DFT results

compound & symmetry & system & functional & remark & result & expt. \\
\hline
Li$_4$Cl$_3$Br & No. 12 & (001) in-plane biaxial strain of +3% & r2SCAN+rVV10 & - & calculated E$_g$ 6.28 eV & - \\
TlMgLaMoO6 & F-43m & - & vdW-DF-cx & - & calculated direct band gap 1.648 eV & - \\
bcc Mo & - & - & GGA-PBE & - & N(E) within ~0.2 eV of E$_F$ 0.615 states/eV per atom; average electron speed at the Fermi level 8.058 10⁵ m/s; free-carrier plasma energy averaged over all directions 8.821 eV; mean ρ$_0$ × λ over crystal directions 5.873 10⁻¹⁶ Ω m² & plasma energy 7.5 eV; Mo (Im-3m): product of resistivity and mean free path 6.2 10⁻¹⁶ Ω m² (film, 295 K, by Fuchs' model, Fuchs-Sondheimer fit of resistivity against thickness) \\
Ti$_2$SrBaO$_6$ & No. 123 & (001) in-plane biaxial strain of +3% & CHGNet 0.3.0+D3(BJ) (machine-learned potential) & - & average volume per atom 12.9 Å3/atom & - \\
Y2CdP2Br2 & R3m & -1.5% biaxial strain in the (0001) plane & GGA-PBE & - & strain energy 3.738 meV atom⁻¹; average in-plane normal stress (+ tensile, − compressive) -1.288 GPa & - \\
Cs2Pb2Cl3Br3 & P-4m2 & - & PBE+D3 & - & orientationally averaged effective hole mass (harmonic average) 0.144 mₑ & - \\
Ti3In2Ga3 & P-6m2 & - & PET-OMat-S (machine-learned potential) & - & average volume per atom 18.6 Å3/atom & - \\
Ge$_2$In$_2$STe$_4$ & No. 8 & - & PET-OMAD-S (machine-learned potential) & without LO-TO splitting & highest Γ-point phonon frequency 247 1/cm & - \\
SnSi$_5$ & No. 12 & - & PET-OMat-S (machine-learned potential) & - & G$_{VRH}$ 46.80 GPa; VRH-averaged elastic modulus E 115.9 GPa; ν (Hill average) 0.238; empirically predicted hardness H$_V$ 7.068 GPa; longitudinal sound speed in the polycrystalline material 6.555 km s⁻¹; isotropic aggregate V$_S$ 3.841 km s⁻¹ & - \\
WNb & No. 65 & - & TPSS & doubtful: it includes the strain energy of another functional's geometry & formation energy from the elements -0.02 eV/atom & - \\
Hg$_2$SrSi$_2$ & No. 44 & (001) in-plane biaxial strain of -1.2% & SevenNet-l3i5 (machine-learned potential) & - & average volume per atom 23.1 Å3/atom & - \\
In$_2$Mg$_2$Ba$_4$Si$_3$Ge & No. 42 & uniaxial strain ε = -0.5% along [001] & GGA-PBEsol & - & N(E) within ~0.4 eV of E$_F$ 0.487 states/eV per atom; strain energy 0.213 meV atom⁻¹; applied uniaxial stress (σ > 0 for tension) -0.429 GPa & - \\
TaBaS$_3$ & No. 194 & - & r2SCAN meta-GGA & - & single-crystal elastic constant C33 165.1 GPa; single-crystal elastic constant C44 0.71 GPa; ν (Hill average) 0.395 & - \\
Ir$_3$Mn$_3$La$_2$Ge$_4$ & No. 10 & (001) in-plane biaxial strain of -0.75% & MACE-MPA-0 (machine-learned potential) & - & average volume per atom 17.5 Å3/atom & - \\
K$_3$CO$_3$F & No. 167 & (10$\bar{1}$0) in-plane biaxial strain of -1% & GGA-PBE & - & average volume per atom 16.8 Å3/atom & unstrained K3CO3F (R-3c): volume 16.27 Å³/atom (diffraction) \\
Rb3Au3Sb2 & R-3m & -2.25% uniaxial strain along [0001] & PET-OMAD-S (machine-learned potential) & - & average volume per atom 31.8 Å3/atom & unstrained Rb3Au3Sb2 (R-3m): volume 32.49 Å³/atom (diffraction) \\
InGaO3 & Cm & +3% biaxial strain in the (100) plane & GGA-PBE & - & unit-cell parameter a 12.05 angstrom; unit cell dimension b 3.323 angstrom; c-axis length 6.639 angstrom; crystal density 6.073 g/cm^3; ⟨d$_{NN}$⟩ 1.987 angstrom; shortest Ga–neighbor distance in the first coordination shell 1.909 angstrom & - \\
Mg$_2$SSe & No. 123 & uniaxial strain ε = +1.5% along [110] & r2SCAN meta-GGA & - & CBM effective mass 0.32 mₑ & - \\
Al$_8$CuPtIr$_2$ & No. 21 & - & GGA-PBEsol & - & unit-cell parameter a 5.233 angstrom; unit cell dimension b 8.451 angstrom; c-axis length 8.441 angstrom; crystal density 7.641 g/cm^3; ⟨d$_{NN}$⟩ 2.580 angstrom; shortest Pt–neighbor distance in the first coordination shell 2.590 angstrom & - \\
In5AlSbPAs4 & Pm & - & GGA-PBEsol & - & formation energy from the elements -0.20 eV/atom & - \\
Hf3S4Se2 & P-3m1 & - & DFT-LDA & - & formation energy from the elements -1.58 eV/atom & - \\
Ni$_6$GeSi & No. 123 & uniaxial strain ε = +2% along [001] & GGA-PBE & doubtful & N(E) within ~0.2 eV of E$_F$ 0.490 states/eV per atom & - \\
AlInCdO$_4$ & No. 74 & ε$_{biax}$ = +4.5% in the (001) plane, all other strains zero & MACE-MPA-0 (machine-learned potential) & - & strain energy 42.15 meV atom⁻¹; average in-plane normal stress (+ tensile, − compressive) 10.91 GPa & - \\
face-centered cubic Pt & - & - & DFT-LDA & - & average volume per atom 14.7 Å3/atom & volume 15.08 Å³/atom (diffraction) \\